Simulation summary

- CaAgTeF (P4/nmm): DFT (r2SCAN) frequency of the strongest IR mode 214 1/cm, maximum IR mode intensity 533 km/mol, total intensity of the IR-active modes 1380 km/mol, highest infrared-active longitudinal optical mode frequency 385 1/cm
- Cs3ZnBr5 (I4/mcm): r²SCAN and r²SCAN+rVV10 high-frequency dielectric constant ε∞ 2.87, ionic contribution to the dielectric constant 2.87, index of refraction 1.69, birefringence Δn 0.006, optical reflectivity at photon energies below Eg 0.067, electronic dipole polarizability 31.1 Å³ per formula unit [lab value: refractive index 1.686 (at 589 nm, greatest principal value)]